FeK2RbO5 in I4/mcm / DFT (r2SCAN) / E_f -1.41 eV/atom
tetragonal V2MnO4 in I4_1/a, element: V / PBEsol+U+V / average Hubbard interaction ⟨U⟩ by the linear-response (LR) method 5.84 eV / average metal–ligand intersite Hubbard V from linear response 0.98 eV / d-state share of the valence band edge calculated with PBEsol+U+V 50 %
AgAsF7 in Imma, species: AsF5 / DFT (r2SCAN) / energy required to release solid AsF5 0.43 eV per formula unit / first-step weight loss due to AsF5 release 53.8 %
BaIn2Te4 in Cccm / r²SCAN+rVV10 / bulk elastic modulus 24 GPa
CaHI (calcium hydride iodide) in P4/nmm / vdW-DF-cx / crystal density 4.07 g/cm^3 / decomposition energy (negative if stable) -41 meV per atom; vs experiment: density 3.76 g/cm³ (PbFCl type)
V2Ta4N3 in C2/m / DFT-PBEsol (remark: metallic, and in good metals electrons carry most of the heat) / Debye-averaged speed of sound 3.69 km/s / longitudinal sound velocity along the fastest direction 6.73 km/s / minimum sound velocity over all directions 2.65 km/s / polycrystalline specific acoustic impedance ρv_L 80.1 MRayl / minimum lattice thermal conductivity at 300 K (Cahill model) 1.14 W/(m·K)
Mo2NiK2O8 in Cmce / r²SCAN+U / V/N 16.9 A^3/atom; vs experiment: volume 16.80 Å³/atom (diffraction)
PbEu in P4/mmm / DFT-PBE / maximum local moment m_max 6.91 Bohr magnetons / spontaneous magnetization 0.00 T / abs((N_↑ − N_↓)/(N_↑ + N_↓)) at EF 0.0 % / E(lowest non-FM order) − E(FM) -24 meV per magnetic atom
Cu2BaGe2 in I4/mmm, treated as non-magnetic / DFT (r2SCAN) / modulus of rigidity 36 GPa / tensile modulus 91 GPa
CuCsF4 in I4/mcm, treated as non-magnetic / DFT (r2SCAN) / crystal density 3.84 g/cm^3 / E_coh 3.49 eV/atom
Ba2PtCl2 in P-3m1 / DFT-PBE / V/N 33.7 A^3/atom
BiLaNa2Te4 in C2/m / r²SCAN with spin-orbit coupling / valence-band-edge spin splitting calculated with r²SCAN 0.000 meV / r2SCAN Rashba coefficient αR at the valence band maximum 0.00 eV Å / CBM spin splitting (r2SCAN) 0.000 meV / CBM Rashba splitting parameter calculated with r²SCAN 0.00 eV Å / valence-band-edge valley splitting calculated with r²SCAN 0.000 meV
Y2O3 in R-3c, compare: structure / PBE against the same structure / E_PBE − E_PBE(lower structure in the trial's report) 52 meV per atom
PtCaGe in Pnma / DFT (r2SCAN) / crystal density 8.69 g/cm^3 / decomposition energy (negative if stable) -38 meV per atom / E_coh 4.86 eV/atom / electronic density of states at the Fermi level N(EF) 0.41 per eV per atom
NbCuBaSe4 in C2 / r²SCAN+rVV10 / V/N 28.0 A^3/atom
LiMnNiSi in F-43m, pair: Li Mn / PET-OMATPES, in a cluster expansion on structures that the potential relaxed and DFT didn't / critical temperature for disordering predicted by a machine-learned interatomic potential's cluster expansion 840 K / antisite concentration at 1000 K from a cluster expansion fitted to a machine-learned potential 23.8 % / ordering energy from an MLIP-based cluster expansion 25 meV per atom
GaP3O9 (gallium metaphosphate) in P-6c2 / G0W0 with the Bethe-Salpeter equation (from r²SCAN) (remark: estimated for the indirect exciton, with the direct one at 7.85 eV) / computed Eg^opt (G0W0+BSE) 7.56 eV
hP12-tungsten diboride / DFT-PBE / crystal density 12.31 g/cm^3 / decomposition energy (negative if stable) 6 meV per atom / E_coh 7.30 eV/atom / electronic density of states at the Fermi level N(EF) 0.27 per eV per atom; vs experiment: WB2 (phase not stated): density 13 g/cm³
Ag5TlSe3 in P4/nbm / hybrid DFT (HSE06) / computed minimum direct band gap 0.64 eV
PtThP in P-6m2 / DFT-PBEsol / net magnetic moment μ 0.00 μB/atom
TaAg2KS4 in Ama2, start: r²SCAN / GW (G₀W₀@r²SCAN) / computed energy band gap 3.36 eV
Co8O2(AsO6)(AsO4)2 in P-1 / r²SCAN+U / maximum local moment m_max 2.91 Bohr magnetons / spontaneous magnetization 0.00 T
W3CuTe2I3 in P-1 / r²SCAN+rVV10 / V/N 26.7 A^3/atom
NaCl-type scandium phosphide / derived from r²SCAN and from the RPA on formation and cohesion (on PBE's orbitals) / RPA correction to the formation energy 0.08 eV/atom